PBEsol predicts that Se substituting for P (site 1 of 2) in Al2PAs (R3m) (1 in 8) has an a of 3.956 angstrom, a lattice parameter c of 38.51 angstrom, an average of the 4 shortest interatomic distances from the doping site of 2.540 angstrom and a relative variation of the volume per atom of 0.382 %. PBEsol predicts that monoclinic SrTiGeO5 (P21/c, monoclinic) has an a of 6.789 angstrom, a b-axis lattice constant of 9.048 angstrom, a lattice parameter c of 7.223 angstrom and a conventional unit cell angle β of 113.6 deg. Measurements on SrTiGeO5 (P21/c) find a = 6.785 Å (298 K, powder X-ray diffraction, on the paper's own axes). SevenNet-l3i5 (machine-learned potential) predicts that a Se_F center in orthorhombic PbFCl (Pmmn, orthorhombic) (-2% (100) epitaxial strain, dopant fraction 1/8) has an energy of substitution of 4.68 eV. LDA predicts that tetragonal Sc3InAlN5 (I4mm, tetragonal) (remark: doubtful: the gap is so narrow that the bands may be inverted) has an electron effective mass m* of 0.23 mₑ. PBE predicts that the (001) surface of Co (Fm-3m) (14.1 Å film) has an average distance from each atom to its closest neighbor of 2.464 angstrom, a geometric slab thickness excluding atomic radii of 12.22 angstrom and a shortest interatomic distance of 2.440 angstrom. PBEsol predicts that a Ta_Nb center in hexagonal NbB2 (+1.2% (0001) epitaxial strain, dopant fraction 1/8) has an a of 3.133 angstrom, a lattice parameter c of 3.256 angstrom, an average of the 12 shortest interatomic distances from the doping site of 2.430 angstrom and a relative variation of the volume per atom of -0.032 %. SevenNet-l3i5 (machine-learned potential) predicts that a Nb_Ti center in rhombohedral Ge2TiSnO6 (R3m, rhombohedral) (substitution level 1/4) has an energy of substitution of 1.36 eV. PBE predicts that a Cl_Se center in rhombohedral HgZnSSe (R3m, rhombohedral) (x_Cl = 25%) (remark: doubtful) has a lattice parameter c of 20.73 angstrom, an average of the 4 shortest interatomic distances from the doping site of 2.816 angstrom and a relative variation of the volume per atom of 3.913 %. r2SCAN gives a (100) film of TaTiSi2 (about 10 Å thick (on the ordered crystal's own axes), with Nb for the outermost Ti) a theoretical energy band gap of 0.00 eV. PBE+D3 gives a 2D sheet of rhombohedral Bi2Se3 (1-layer) an IP of 5.94 eV. PET-OMat-S+D3(BJ) (machine-learned potential) gives a neutral N vacancy (next to 3 Al and 1 In) in InAlN2 (P3m1) (36-atom cell, from the pure elements) an E_f of 3.34 eV. PBEsol gives the (001) face of orthorhombic TiAl2 (Cmcm, orthorhombic) (5.6 Å thick layer) a N(E) within ~0.2 eV of EF of 0.778 states/eV per atom. PBEsol predicts that B2 ScAl (Pm-3m) has a ν (Hill average) of 0.266. rev-vdW-DF2 predicts that the (001) face of FeB-type TiSi (Pnma, orthorhombic) (9.9 Å thick layer) (remark: doubtful: it includes the strain energy of another functional's geometry) has a surface energy per unit area of 2.69 J m⁻². PBE predicts that the (110) surface of Ti3Mo4 (C2/m) (8.5 Å film) has a work function of 4.32 eV. MACE-MPA-0+D3(BJ) (machine-learned potential) predicts that a Mg_Zn^0 center (site 2 of 2) in triclinic Mg2CdZnTe4 (P1, triclinic) (32-atom simulation cell, with respect to the elemental phases) has an E_f of -0.92 eV. r2SCAN+rVV10 predicts that the (111) face of cubic Al3Ni (Pm-3m, cubic) (6.7 Å thick layer) has a work function of 4.30 eV. r2SCAN predicts that rhombohedral V3Cr3Si2 (R32, rhombohedral) has a calculated density of 6.345 g/cm³, an average distance from each atom to its closest neighbor of 2.352 angstrom, an a of 6.461 angstrom, a lattice parameter c of 7.925 angstrom, an avg. distance from V to its 14 NNs of 2.657 angstrom and an avg. distance from Cr to its 14 NNs of 2.656 angstrom. r2SCAN predicts that a Sb_Ga^0 center (next to 1 N) in monoclinic Ga2Al2N3Sb (Pm, monoclinic) (32-atom simulation cell) has a mean outward displacement of first-shell atoms from the defect site of -0.093 angstrom and a maximum atomic displacement in the host lattice of 0.255 angstrom. MACE-MPA-0 (machine-learned potential) gives cubic Fe2RhCo (Fm-3m, cubic) a formation energy per atom of -0.03 eV/atom. HSE03 gives a 2D sheet of Ga2TeSe a theoretical energy band gap of 1.81 eV. HSE06 gives cubic PaS2 (Fm-3m, cubic) a theoretical energy band gap of 0.00 eV. PET-OMat-S (machine-learned potential) gives orthorhombic ZrPtSi2 (Pmc21, orthorhombic) (remark: doubtful: it relaxed to a cell whose proportions differ from the given one's by over 8%) a min. optical phonon freq. at Γ (imag. as negative) of -85.93 cm^-1. MS2 predicts that the (001) face of trirutile MgTa2O6 (18.4 Å thick layer) (remark: doubtful: it includes the strain energy of another functional's geometry) has a surface energy per unit area of 2.21 J m⁻². PBE+D3(BJ) gives a neutral Mg interstitial in MgZn2O3 (P3m1) (under +0.75% of biaxial strain in the (0001) plane ({111} on the underlying cubic axes), 24-atom cell, from the pure elements) (remark: doubtful: it includes the strain energy of another functional's geometry) an E_f of 1.59 eV. PET-OMat-S (machine-learned potential) gives orthorhombic In4Al4AsP3Bi4 (Imm2, orthorhombic) a cell volume per atom of 29.9 Å3/atom. PBEsol predicts that orthorhombic Sc4InN5 (Immm, orthorhombic) (remark: doubtful) has a static dielectric constant κ of 47.2. PBEsol gives a Lu_Be center in orthorhombic BeS2 (Cccm, orthorhombic) (+4.5% equibiaxial strain parallel to (001), Lu doping level 12.5%) an a of 5.630 angstrom, a b-axis lattice constant of 7.823 angstrom, a lattice parameter c of 6.136 angstrom, an average of the 4 shortest interatomic distances from the doping site of 2.541 angstrom and a relative variation of the volume per atom of 3.554 %. PBEsol predicts that As substituting for Sn in SnGe7 (I-42m) (1 in 4) has a theoretical gap between the highest occupied and lowest unoccupied levels of 0.000 eV. PET-MAD-S 1.6 (machine-learned potential) gives orthorhombic LaBi2 (Cmce, orthorhombic) a formation energy per atom of -0.87 eV/atom. PBE0@PBE gives the (0001) surface of beta-Si3N4 (P63/m) (4.4 Å film) a theoretical minimum direct band gap of 3.500 eV. Measurements on bulk Si3N4 (cubic spinel, Fd-3m) find a band gap of 4.8 eV (powder, soft X-ray absorption and emission spectroscopy). revTPSS gives orthorhombic ThWB4 (Cmmm, orthorhombic) a N(E) within ~0.4 eV of EF of 0.304 states/eV per atom.